Computed values

When monoclinic La3YO6 [Pm] (-0.5% biaxial strain in the (001) plane) is calculated with HSE06@PBE, the theoretical band-gap energy is 5.55 eV.
When orthorhombic NbTiReWS8 [Pmm2] is calculated with LDA, the volume per atom is 17.2 Å³ per atom.
We ran GGA-PBE on tetragonal GaIn2P3 [I-4m2] and found that its density is 4.432 g/cm³, its average nearest-neighbor distance is 2.493 Å, its cell length a is 4.097 Å, its unit-cell parameter c is 17.51 Å and its mean distance between the indium site and the 4 closest atoms is 2.561 Å.
We ran RPBE on trigonal In2GaAsSb2 [P3m1] (at 4.5 GPa) and found that its volume per atom is 30.2 Å³ per atom.
When M-YTaO4 [C2/c] is calculated with SCAN (remark: doubtful: it includes the strain energy of another functional's geometry), the formation energy per atom is -3.61 eV per atom. In experiments on YTaO4 (C2/c), the formation enthalpy is -2067 kJ/mol, or -3.571 eV/atom (powder, 298 K, oxide melt solution calorimetry).
When monoclinic MoCrSe6 [Pm] (at 3 GPa) is calculated with rVV10, the first-shell Cr bond distance (max.) is 2.312 Å and the volumetric strain is -12.59 %.
We ran rev-vdW-DF2 on hexagonal VReS2Te2 [P-6m2] and found that its electronic DOS in a window of about ±0.2 eV centered on the Fermi energy is 0.663 states/eV per atom, its spin polarisation in the vicinity of the Fermi level is -18.36 % and its largest local spin magnetic moment μ_spin is 0.756 μ_B.
We ran r²SCAN on tetragonal Ba2FeNbO6 [I4/mmm] and found that its largest local spin magnetic moment μ_spin is 4.116 μ_B.
When orthorhombic ordered Ga0.5Al0.5Sb [Pmc21] is calculated with GGA-PBEsol, the harmonic mean of the directional hole effective masses is 0.116 m₀.
When ω-Zr [P6/mmm] is calculated with PET-MAD-S 1.6 (machine-learned potential), the GH is 47.28 GPa, the polycrystalline Young's modulus (Hill) is 120.3 GPa, the stiffness matrix element C11 is 171.4 GPa, the stiffness matrix element C12 is 70.55 GPa, the stiffness matrix element C13 is 27.95 GPa and the stiffness matrix element C33 is 197.3 GPa. In experiments on it, the shear modulus is 45.1 GPa (ultrasonic interferometry at 6.9-10.9 GPa) and the Young's modulus is 118.3 GPa (ultrasonic velocities).
We ran PET-OMat-S (machine-learned potential) on AgInAu2Sn [P3m1] and found that its volume per atom is 22.8 Å³ per atom.
When TiCrAlC [P3m1] (at 2 GPa) is calculated with GGA-PBE, the electronic DOS in a window of about ±0.4 eV centered on the Fermi energy is 0.615 states/eV per atom.
We ran LDA on trigonal LiBS2 [P3m1] (+1% uniaxial strain along [0001]) and found that its wavenumber of the lowest-lying optical phonon at the Brillouin zone centre (negative if imaginary) is 123.3 cm-1.
When cubic CoO [Fm-3m] (on the lattice of FeO) is calculated with GGA-PBEsol, the theoretical band-gap energy is 0.00 eV.
When hexagonal CaPt2Al9 [P6/mmm] (-1% biaxial strain in the (0001) plane) is calculated with GGA-PBEsol (remark: doubtful), the electronic DOS in a window of about ±0.4 eV centered on the Fermi energy is 0.305 states/eV per atom.
When HgZn2S2Se [P3m1] is calculated with PET-OMat-S (machine-learned potential), the GH is 24.27 GPa, the polycrystalline Young's modulus (Hill) is 63.72 GPa, the stiffness matrix element C11 is 91.74 GPa, the stiffness matrix element C12 is 38.17 GPa, the stiffness matrix element C13 is 35.62 GPa and the stiffness matrix element C33 is 108.5 GPa.
We ran PET-OMat-S (machine-learned potential) on orthorhombic Ta2NbSi6 [C222] and found that its formation energy per atom is -0.49 eV per atom.
We ran rev-vdW-DF2 on monoclinic SnMo3Se2Te6 [Cm] and found that its electronic DOS in a window of about ±0.4 eV centered on the Fermi energy is 0.355 states/eV per atom.
We ran LDA on rhombohedral ordered PbS0.75Se0.25 [R-3m] (-2.4% uniaxial strain along [0001]) (remark: without LO-TO splitting) and found that its ω_max(Γ) is 235 cm-1.
We ran MACE-MPA-0+D3(BJ) (machine-learned potential) on rhombohedral BiAsSTe2 [R3m] (remark: without LO-TO splitting) and found that its ω_max(Γ) is 235 cm-1.
When tetragonal ordered Rb0.5Na0.5TaO3 [P4/mmm] (on the lattice of KNaTa2O6) is calculated with SevenNet-l3i5+D3(BJ) (machine-learned potential), the bulk modulus B is 204 GPa.
We ran SevenNet-l3i5 (machine-learned potential) on tetragonal Sr2TiRuO6 [P4/mmm] and found that its formation energy per atom is -2.45 eV per atom.
We ran GGA-PBEsol on monoclinic ordered Ta0.5Nb0.5C [Cm] (-1% uniaxial strain along [001]) and found that its first-shell C bond distance (max.) is 2.235 Å and its ⟨ε⊥⟩ is 0.256 %.
When tetragonal Fe3Co2Ni [P4/mmm] (+0.5% biaxial strain in the (100) plane) is calculated with GGA-PBE, the magnetic moment per atom is 2.08 μ_B/atom.
When orthorhombic CaNb2O6 [Pbcn] (+1.5% biaxial strain in the (001) plane, other dimensions held) is calculated with LDA, the average nearest-neighbor distance is 1.910 Å, the shortest O–neighbor distance in the first coordination shell is 1.788 Å and the first-shell O bond distance (max.) is 2.057 Å.
When monoclinic La2Cu9Mn3As7 [Pm] is calculated with GGA-PBE, the cell length a is 9.915 Å, the lattice constant b is 4.049 Å, the unit-cell parameter c is 9.926 Å and the cell angle beta (conventional cell) is 119.9 degrees.
We ran r²SCAN on NaNbO3 [R3m] (+1.6% biaxial strain in the (0001) plane) and found that its cell length a is 5.671 Å, its unit-cell parameter c is 6.820 Å, its density is 4.299 g/cm³, its average nearest-neighbor distance is 2.018 Å, its shortest O–neighbor distance in the first coordination shell is 1.889 Å and its first-shell O bond distance (max.) is 2.114 Å. Measurements on unstrained NaNbO3 (orthorhombic, Pbcm) find a density of 4.55 g/cm³.
When monoclinic Na4VCr3O8 [C2/m] is calculated with PBE+U, the formation energy per atom is -2.28 eV per atom.
We ran r²SCAN on YSc2InN4 [I4/mmm] (+2.25% shear strain between [110] and [001]) and found that its wavenumber of the lowest-lying optical phonon at the Brillouin zone centre (negative if imaginary) is 140.5 cm-1.
We ran MACE-MPA-0 (machine-learned potential) on orthorhombic Cd2HgTe3 [C2221] and found that its formation energy per atom is -0.39 eV per atom.
When orthorhombic TaVCSn [Pmm2] is calculated with PET-MAD-S 1.6 (machine-learned potential), the formation energy per atom is 0.78 eV per atom.
We ran SevenNet-l3i5 (machine-learned potential) on orthorhombic ordered In0.5Ga0.5Sb0.5As0.5 [I212121] and found that its formation energy per atom is -0.20 eV per atom.